- Rb4PCl (space group P-6m2): PW91 theoretical bandgap energy 0.00 eV
- cubic BaZrO3, (110) plane strained biaxially by +1%: DFT (PBE) theoretical bandgap energy 3.06 eV; vs experimental value: unstrained BaZrO3 (Pm-3m): band gap 4.93 eV (powder, diffuse reflectance)